Calculated properties

Compound & Symmetry & System & Theory & Remark & Result & expt. \\
\hline
ordered Hg0.75Cd0.25S0.5Se0.5 & Cmm2 & - & r2SCAN meta-GGA & - & V/N 27.7 Å3/atom & - \\
Ga5Hf3 & Pmmm & - & DFT-LDA & - & mean density of states in a window of roughly ±0.2 eV centred on EF 0.479 states/eV per atom & - \\
Al3Cu2 & I4/mmm & - & r2SCAN+rVV10 & - & theoretical E_gap 0.00 eV & - \\
L12 Ni3Pt & Pm-3m & under uniaxial strain of -1.5% in the [110] direction & GGA-PBEsol & - & theoretical E_gap 0.00 eV & - \\
MgCd5S5Se & Cm & - & GLLB-SC & - & hole conductivity effective mass (directional harmonic mean) 0.557 m₀ & - \\
C2H6N4Se2 & P21/c & - & r2SCAN+D3(BJ) & - & hole conductivity effective mass (directional harmonic mean) 1.410 m₀ & - \\
Mn4BC & P4/mbm & - & r2SCAN meta-GGA & - & E_f 0.14 eV atom⁻¹ & - \\
MnNb2Te4 & C2/m & parallel (FM) spin order & GGA-PBEsol & - & a 14.63 Å; unit-cell parameter b 3.663 Å; length of lattice vector c 6.730 Å; calculated density 7.709 g/cc; mean nearest-neighbour (NN) spacing 2.730 Å & - \\
GaSCl & Amm2 & under biaxial strain of +0.75% in the (001) plane & rev-vdW-DF2 & - & effective mass of electrons 0.31 m₀ & - \\
PtZrSb & Pnma & - & r2SCAN meta-GGA & doubtful: it relaxed to a cell whose proportions differ from the given one's by over 8% & bulk elastic modulus 144 GPa & - \\
Zr5NiZn4 & P4/mmm & - & MACE-MPA-0 (machine-learned potential) & - & G_Hill 36.83 GPa; polycrystalline Young's modulus (Hill) 99.27 GPa; second-order elastic constant C11 135.9 GPa; second-order elastic constant C12 96.13 GPa; second-order elastic constant C13 94.99 GPa; second-order elastic constant C33 134.7 GPa & - \\
Cl & Cmce & pressurized to 3 GPa & HSE06+D3 & without LO-TO splitting & highest optical phonon frequency at Γ 551 cm-1 & Cl (Cmce) at ambient pressure: highest zone-centre phonon 539 cm⁻¹ (Raman spectroscopy) \\
TiCr2NiSe6 & R3 & - & r2SCAN meta-GGA & - & mean density of states in a window of roughly ±0.2 eV centred on EF 0.106 states/eV per atom; spin polarization near EF 95.14 %; maximum site-projected spin moment 3.071 μ_B & - \\
TaCsAs2O8 & C2/m & - & TASK & - & theoretical E_gap 4.48 eV & - \\
CuCo2Hf4 & R-3m & under uniaxial strain of -1.2% in the [0001] direction & GGA-PBEsol & - & V/N 17.0 Å3/atom & - \\
ScAgTeSe & P2/m & - & PET-MAD-S 1.6 (machine-learned potential) & - & V/N 24.5 Å3/atom & - \\